{"compound": "trigonal Ga₅AlN₆", "space_group": "No. 156", "system": "(0001) plane strained biaxially by -1.2%", "method": "GFN1-xTB (tight binding)", "energy relative to the unstrained cell [meV/atom]": 2.529, "mean in-plane stress, positive in tension [GPa]": -2.679}
{"compound": "beta-LiPb", "method": "DFT-PBEsol", "remark": "doubtful: the k-mesh, or the interpolation on it, may be too coarse", "density of states within about 0.4 eV of the Fermi level [states/eV per atom]": 0.390}
{"compound": "rhombohedral YAlN₂", "space_group": "No. 166", "method": "r2SCAN+rVV10", "mean electron effective mass [m_e]": 0.33}
{"compound": "hcp silver", "space_group": "No. 194", "method": "EAM (force field)", "volume [Å³/atom]": 17.1, "experiment": "volume = 17.81 Å³/atom (diffraction)"}